Crystal	Symmetry	System	Theory	Average volume per atom [Å³/atom]	expt.
Sr2TiSnO6	P4/m	-	GGA-PBE	13.0	-
lithium indate	I41/amd	biaxially strained by +1.5% in the (001) plane	GGA-PBEsol	11.0	-
ditantalum silicide	I4/mcm	-	GGA-PBEsol	15.8	-
ordered In0.5Al0.5As0.5Sb0.5	Pmm2	-	DFT-LDA	27.8	-
TaMo3S6Se2	Imm2	-1% [100] uniaxial strain	PBE+D3(BJ)	18.1	-
carborundum	Imm2	-	r²SCAN+D3(BJ)	10.5	SiC (R3m): volume 10.34 Å³/atom (diffraction)
bismuth orthovanadate	Cmmm	-	r²SCAN	12.7	BiVO4 (Pbcn): volume 13.44 Å³/atom (diffraction)
Ga3PSb2	Imm2	-	GGA-PBEsol	25.4	-
ordered BaHfSe1.5Te1.5	P-6m2	under 4 GPa pressure	SevenNet-l3i5 (machine-learned potential)	29.5	-
B6N5As	P-6m2	-	rev-vdW-DF2	10.7	-
In2AlAs2Sb	Imm2	-	GGA-PBEsol	28.4	-
InBAsSb	Pmm2	-	GGA-PBEsol	22.5	-
orthorhombic MgSiN2	Pna21	-1.2% uniaxial strain along [010]	GGA-PBEsol	10.6	-
Cs2FBr	R-3m	-	PET-MAD-S 1.6+D3(BJ) (machine-learned potential)	35.3	-
NaMgF3	Pnma	+1.5% uniaxial strain along [100]	GGA-PBEsol	11.3	unstrained NaMgF3 (Pnma): volume 11.15 Å³/atom (4 K, diffraction)
BaSrO2	P4/mmm	at 6 GPa	AM05	18.0	-
tetragonal perovskite barium titanium oxide	-	biaxially strained by -0.75% in the (100) plane	GGA-PBEsol	12.5	unstrained BaTiO3 (P4mm): volume 12.86 Å³/atom (diffraction)
CuZnSn2O6	R3	-	MACE-MPA-0 (machine-learned potential)	11.6	-
CsTlI3	Pm-3m	-	GGA-PBEsol	45.1	-
InBSb2	R3m	under 1 GPa pressure	GGA-PBE	26.4	-
InGaP2	Pmn21	Pm order with 50% unlike pairs	GFN1-xTB (tight binding)	24.1	-
L12 NbCo3	Pm-3m	-1% biaxial strain in the (001) plane	PET-OMAD-S (machine-learned potential)	11.4	-
Si8C5Ge3	Pm	under 10 GPa pressure	SevenNet-l3i5 (machine-learned potential)	13.0	-
Ti2CuAl	Cmmm	+1.2% [100] uniaxial strain	PET-OMat-S (machine-learned potential)	15.3	-
MgCu5O6	P3m1	-	GGA-PBE	11.8	-
Cd6S2SeTe3	Cm	biaxially strained by +2% in the (001) plane	PET-MAD-S 1.6 (machine-learned potential)	31.1	-
CaGaGeH	P3m1	-	GGA-PBE	18.1	volume 17.90 Å³/atom (diffraction)
rock-salt cadmium(II) telluride	-	-	GGA-PBEsol	27.0	CdTe (F-43m): volume 34.01 Å³/atom (diffraction)
Pb3SnO4	Pm	biaxially strained by -2% in the (001) plane	DFT-LDA	17.1	-
MoAl2	I4/mmm	-	GGA-PBEsol	15.1	-
15R-zinc(II) sulfide	-	-	PET-OMat-S (machine-learned potential)	20.2	volume 19.85 Å³/atom (15-layer polytype, diffraction)
HfSnSe4	Cmmm	-	GGA-PBE	27.5	-